{"compound": "sodium lanthanum tin oxide (NaLaSn₂O₆)", "space_group": "P4/mmm", "method": "optB88-vdW", "remark": "doubtful", "harmonic average of the effective mass of holes over crystal directions [m_0]": 2.086}
{"compound": "1T-hafnium(IV) sulfide", "system": "+1% [11̄00] uniaxial strain", "method": "r2SCAN+D3(BJ)-ATM", "remark": "without LO-TO splitting", "highest optical phonon frequency at Γ [cm-1]": 332, "observed": "unstrained HfS2 (P-3m1): highest zone-centre phonon 338 cm⁻¹ (Raman at room temperature)"}
{"compound": "fluorite-type nickel disilicide", "method": "GGA-PBEsol", "electronic density of states at the Fermi level N(EF) [states/eV per atom]": 0.296, "Fermi velocity averaged over the Fermi surface [10⁵ m/s]": 6.648}
{"compound": "rutile hafnium(IV) oxide", "system": "+3% [110] uniaxial strain", "method": "HSE03", "calculated band gap [eV]": 5.15, "observed": "unstrained HfO2 (P21/c): band gap 5.9 eV"}
{"compound": "SrCd₂CO", "space_group": "P3m1", "method": "SevenNet-l3i5 (machine-learned potential)", "cell volume per atom [Å^3/atom]": 18.6}
{"compound": "hafnium niobium nitride (HfNb₂N₃)", "space_group": "C2/m", "system": "lattice fixed to that of TaNb₂N₃", "method": "r²SCAN", "average nearest-neighbor distance [Å]": 2.168, "average Hf-site bond length (6 nearest neighbors) [Å]": 2.184}
{"compound": "indium gallium telluride (InGaTe₂)", "space_group": "I222", "system": "+0.8% (001) biaxial strain", "method": "MACE-MPA-0 (machine-learned potential)", "cell volume per atom [Å^3/atom]": 31.5}
{"compound": "cadmium zinc selenide (Cd₃ZnSe₄)", "space_group": "Pm", "system": "under 4 GPa", "method": "GGA-PBEsol", "remark": "without LO-TO splitting", "highest optical phonon frequency at Γ [cm-1]": 236}
{"compound": "Ti4VN5", "space_group": "R-3m", "method": "MACE-MPA-0 (machine-learned potential)", "remark": "without LO-TO splitting", "highest optical phonon frequency at Γ [cm-1]": 549}
{"compound": "cubic perovskite caesium manganese fluoride", "method": "GGA-PBEsol", "remark": "not the ground state", "calculated band gap [eV]": 1.70}
{"compound": "Cd₂HgBr₃I₃", "space_group": "I4̄m2", "system": "under 2 GPa", "method": "PW91", "remark": "doubtful", "electronic density of states near the Fermi level (within about 0.2 eV) [states/eV per atom]": 0.035}
{"compound": "NiFe intermetallic", "space_group": "Pm3̄m", "method": "LDA", "electronic density of states near the Fermi level (within about 0.2 eV) [states/eV per atom]": 1.664, "Fermi velocity averaged over the Fermi surface [10⁵ m/s]": 2.401, "spin polarization around the Fermi energy [%]": -80.12, "max. atomic spin moment ms [Bohr magnetons]": 2.586, "observed": "Fe0.5Ni0.5 (alloy, Fm-3m): ordered moment 2.54 μB (single crystal, for Fe, 300 K, disordered, neutron scattering)"}
{"compound": "PbGeSSe", "space_group": "Pm", "system": "+2.4% (001) biaxial strain", "method": "PBE0", "calculated band gap [eV]": 1.96}
{"compound": "manganese thiophosphate", "space_group": "C2/m", "system": "+0.8% (001) biaxial strain", "method": "HSE06", "calculated band gap [eV]": 2.78, "observed": "unstrained MnPS3 (C2/m): band gap 3.0 eV"}
{"compound": "GeSiO4", "space_group": "F-43m", "method": "B3LYP", "calculated band gap [eV]": 6.29}
{"compound": "zirconium(IV) telluride", "system": "2D sheet, +6% equibiaxial in-plane strain", "method": "GGA-PBE", "strain-induced change in total energy [meV atom⁻¹]": 47.68, "mean in-plane 2D stress (positive = tensile) [N/m]": 2.521}
{"compound": "cadmium bismuth oxide (CdBi₂O₆)", "space_group": "P4₂/mnm", "method": "GGA-PBE", "density [g/cc]": 7.907, "average nearest-neighbor distance [Å]": 2.172, "lattice constant a [Å]": 5.060, "lattice constant c [Å]": 10.28, "average Cd-site bond length (6 nearest neighbors) [Å]": 2.273}
{"compound": "strontium calcium oxide (SrCaO₂)", "space_group": "P6̄m2", "system": "+1% [11̄00] uniaxial strain", "method": "GGA-PBEsol", "average strain perpendicular to the loading direction [%]": -0.235}
{"compound": "InY3Al2N6", "space_group": "Cm", "method": "PET-MAD-S 1.6 (machine-learned potential)", "bulk elastic modulus [GPa]": 121}
{"compound": "Sn₂SSe₃", "space_group": "C2/m", "system": "+2% (100) biaxial strain", "method": "PBE+D3(BJ)", "electron effective mass m* [m_0]": 0.26}
{"compound": "iron cobalt sulfide (FeCoS₂)", "space_group": "Imm2", "method": "r²SCAN", "remark": "doubtful: it includes the strain energy of another functional's geometry", "formation energy from the elements [eV atom⁻¹]": -0.23}
{"compound": "trigonal elemental selenium", "space_group": "P3₁21", "method": "GGA-PBE", "remark": "doubtful", "lattice constant a [Å]": 4.504, "observed": "a = 4.36, c = 4.95 Å (298 K, crystalline)"}
{"compound": "barium chromium fluoride (BaCr₂F₈)", "space_group": "I422", "method": "r²SCAN", "total magnetic moment per atom [μB per atom]": 0.55}
{"compound": "Ir₄SiGe₃", "space_group": "R3", "method": "GGA-PBEsol", "bulk elastic modulus [GPa]": 239}